Computed values

- La3Ga5SnO14 [P321], -1% biaxial strain in the (0001) plane: HSE06 calculated smallest direct gap 5.342 eV, energy relative to the unstrained cell 2.606 meV/atom, mean in-plane stress, positive in tension -2.188 GPa; vs measured: unstrained La3Ga5SnO14 (P321): band gap 4.6 eV (UV-vis absorption edge)
- Sr2MgS3 [P-3m1]: GGA-PBEsol (remark: without LO-TO splitting) highest zone-center phonon 312 cm⁻¹
- BaPdAgBiSb [Pma2]: r²SCAN volume 26.8 Å³ per atom
- BaFeSeO6 [P312]: r²SCAN shear modulus (Hill average) 51.20 GPa, Young's modulus (Hill average) 133.7 GPa, elastic constant C11 238.5 GPa, elastic constant C12 101.8 GPa, elastic constant C13 59.50 GPa, elastic constant C33 153.2 GPa
- Tl2RhF6 [Fm-3m], -1% uniaxial strain along [110]: r²SCAN largest spin moment on one atom 0.616 μB, energy relative to the unstrained cell -8.201 meV/atom, uniaxial stress, positive in tension 0.075 GPa
- C8H6S2 [P2_1/c]: GGA-PBEsol (remark: doubtful: it includes the strain energy of another functional's geometry) formation energy 0.05 eV per atom
- LuSbO4 [I4_1/amd]: r²SCAN volume 14.2 Å³ per atom
- InHfZr4N4 [Cm]: BEEF-vdW density of states within about 0.2 eV of the Fermi level 0.497 states/eV per atom
- Fe3Mn2Pt4Au3 [P2/m], same cell size and shape as Fe3Mn2Pt4Ni3: r²SCAN magnetic moment 0.96 μB per atom
- Mn5Fe2Co3 [P4/mmm], under biaxial strain of +1% in the (100) plane: MEAM (force field) energy relative to the unstrained cell 0.670 meV/atom, mean in-plane stress, positive in tension 0.972 GPa
- Cd3Zn4SSe6 [Cm], +1.5% uniaxial strain along [010], other dimensions held: HSE06 calculated band gap 1.91 eV
- W2Se [C2/m], same cell size and shape as Nb2Se: r²SCAN calculated band gap 0.00 eV